* ZrRh6Ge3P (space group P-6m2): r2SCAN volume 14.7 Å³/atom
* Mn5Ir (space group Cmmm): r2SCAN calculated band gap 0.00 eV
* BiAlS3 (space group P21/m): r2SCAN+rVV10 net magnetic moment 0.00 μB/atom
* ordered Sr0.5Ca0.5Al2O4 (space group Imm2): HSE06 calculated least direct gap 6.34 eV
* Pr2Pd3P4 (space group C222): r2SCAN bulk modulus 120 GPa
* pyrochlore Mn2In2O7: HSE06 calculated band gap 2.64 eV
* CdI2-type SiS2 (space group P-3m1): r2SCAN+rVV10 bulk modulus 46 GPa
* CaV4O9 (space group P4/n): HSE06 calculated least direct gap 4.03 eV, density 3.65 g/cm³, energy above competing phases 3 meV/atom
* MgV2O2F6 (space group P1): r2SCAN+U formation energy -3.08 eV/atom
* strontium arsenate (space group R-3m): AFQMC on cohesion (against r2SCAN) correction by AFQMC to the cohesive energy 0.01 eV per atom
* Fe2Ni5Al (space group P4/mmm): r2SCAN volume 11.1 Å³/atom
* scandium oxide (space group R-3c): r2SCAN volume 11.7 Å³/atom; vs observed: Sc2O3 (Ia-3): volume = 11.89 Å³/atom (296 K, diffraction)